We ran r²SCAN on LiSr2Mg7P2 (P4/nmm) and found that its cell volume per atom is 23 Å3/atom.

We ran vdW-DF3-opt2 on ZrTe3 (P21/m) and found that its cell volume per atom is 29 Å3/atom. When it is measured, the volume is 28.95 Å³/atom (293 K, diffraction).

When K4BeSb2 (R-3m) is calculated with r²SCAN, the cell volume per atom is 41 Å3/atom.

We ran r²SCAN on LaPO4 (I-42m) and found that its cell volume per atom is 14 Å3/atom. As measured, LaPO4 (P21/c) has a volume of 12.79 Å³/atom (diffraction).

When YCd3 (Cmcm) is calculated with r²SCAN, the cell volume per atom is 23 Å3/atom. Experiment gives it a volume of 23.13 Å³/atom (diffraction).

We ran r²SCAN on Li2MgSiO4 (P21/c) and found that its cell volume per atom is 10 Å3/atom. As measured, it has a volume of 10.51 Å³/atom (diffraction).

When Mg2MoTe2Cl4 (P3m1) is calculated with r²SCAN+rVV10, the cell volume per atom is 24 Å3/atom.

When KAlSi2O6 (I41/a) is calculated with r²SCAN+rVV10, the cell volume per atom is 14 Å3/atom. When KAlSi2O6 (I41/a) is measured, the volume is 14.43 Å³/atom (diffraction).

We ran r²SCAN on anti-ReO3-type Na3N and found that its cell volume per atom is 26 Å3/atom. Experimentally, it has a volume of 26.37 Å³/atom (293 K, diffraction).

When Fe2N (P63/mmc) is calculated with r²SCAN, the cell volume per atom is 10 Å3/atom. As measured, Fe2N (P-31m) has a volume of 9.75 Å³/atom (diffraction).

We ran r²SCAN+rVV10 on YHI (R-3m) and found that its cell volume per atom is 23 Å3/atom.

We ran r²SCAN+rVV10 on LiSiON (Pca21) and found that its cell volume per atom is 10 Å3/atom.

When BaAlGeH (P3m1) is calculated with r²SCAN+rVV10, the cell volume per atom is 21 Å3/atom. When it is measured, the volume is 21.32 Å³/atom (300 K, diffraction).

When PtBe (P4/mmm) is calculated with GGA-PBEsol, the cell volume per atom is 11 Å3/atom.

When NaHoIn6 (P4/mmm) is calculated with r²SCAN, the cell volume per atom is 25 Å3/atom.

We ran r²SCAN+rVV10 on YRh3Si2 (Cccm) and found that its cell volume per atom is 16 Å3/atom.